Calculated properties

With rigid-ion Morse (force field), we obtain for Zn2SiO4 in I-42d (shear strain of +4.5% between the [110] and [001] directions) an energy relative to the unstrained cell of 5.257 meV/atom and a shear stress of 3.293 GPa.
When SnO (P4/nmm) is measured, the density is 6.45 g/cm³ (tetragonal, 298 K) and a = 3.799, c = 4.841 Å (tetragonal, PbO type, X-ray powder diffraction). Calculations on alpha-SnO in P4/nmm (Cmca starting structure) with PBE+D3(BJ) yield a density of 6.382 g/cm³, a mean distance to the nearest neighbour of 2.241 Å, a lattice constant a of 3.838 Å, a lattice constant c of 4.760 Å and a shortest distance from Sn to another atom of 2.241 Å.
Calculations on LiYMn3O8 in P3m1 with PBE+U yield a lattice constant a of 5.815 Å and a lattice constant c of 4.929 Å.
Calculations on NaAuCl2 in P4/mmm with WC yield a lowest optical phonon at the zone centre (negative if imaginary) of 38.07 cm⁻¹.
With GFN1-xTB (tight binding), we obtain for Ti5Nb2N7 in C2/m (ordered C2/m structure with 33% unlike-atom pairs) a volume of 9 Å³ per atom.
Calculations on Ti5CN4 in Immm (ε_[001] = -2.4%, uniaxial) with PBE yield a longest distance from N to its first shell of neighbours of 2.138 Å and a mean transverse strain of 0.549 %.
Calculations on a 2D sheet of MoSSe with LDA (remark: doubtful) yield an electron affinity of 4.2 eV.
With revPBE, we obtain for Cs2AuBiBr6 in P4/mmm (remark: doubtful: it includes the strain energy of another functional's geometry) an energy of formation of -1.0 eV per atom.
Calculations on MgGe2ZnO4 in P3m1 with PBEsol yield a density of 4.459 g/cm³, a mean distance to the nearest neighbour of 2.011 Å, a lattice constant a of 3.237 Å, a lattice constant c of 12.27 Å and a mean distance from the Ge site to its 4 nearest neighbours of 2.237 Å.
Calculations on DyFe6Ni4Si2 in Immm with PBE yield an energy of formation of -0.3 eV per atom.
With PET-OMat-S (machine-learned potential), we obtain for Mn2SbCd in P-6m2 a lowest optical phonon at the zone centre (negative if imaginary) of 65.89 cm⁻¹.
Calculations on Ge2SbGaTe5 in P3m1 with rVV10 yield a volume of 30 Å³ per atom.
When NiMnSb (C1_b half-Heusler, F-43m) at ambient pressure is measured, the saturation moment per atom is 1.33 μB. Calculations on half-Heusler NiMnSb in F-43m (pressure: 20 GPa) with r2SCAN yield a net moment of 1.3 μB per atom.
With PBEsol, we obtain for SrMnOsO4 in I4mm an energy of formation of -1.4 eV per atom.
With RPBE, we obtain for Ag3LiZn2S4 in Imm2 (pressure: 5 GPa) a theoretical smallest direct gap of 0.764 eV.
Calculations on Au5Sb in R32 with PET-OMat-S (machine-learned potential) (remark: without LO-TO splitting) yield a top optical phonon of 126 cm⁻¹.
Calculations on Pt3Pd5Ge8 in Pm with PBE yield a volume of 17 Å³ per atom.
Calculations on W2S3Se in Cm (+2% biaxial strain in the (100) plane) with PBE+D3(BJ) yield a theoretical smallest direct gap of 1.551 eV.
In the lab, Sn (Fd-3m) shows a volume of 34.19 Å³/atom (diffraction). With LDA, we obtain for alpha-Sn a volume of 34 Å³ per atom.
With MACE-MPA-0 (machine-learned potential), we obtain for zincblende Si0.5Ge0.5 in F-43m a volume of 22 Å³ per atom.
With EAM (force field), we obtain for Co3Pd in P-6m2 a volume of 12 Å³ per atom.
With PBEsol, we obtain for Ti3VWC5 in R3m a volume of 10 Å³ per atom.
Calculations on PtAg3 in Cmmm with PBE yield a theoretical band gap of 0.0 eV.
As measured, NiO (R-3m) has a band gap of 4.0 eV (powder, O K-edge x-ray emission and absorption). With HSE03, we obtain for NiO in R-3m a theoretical band gap of 4.4 eV.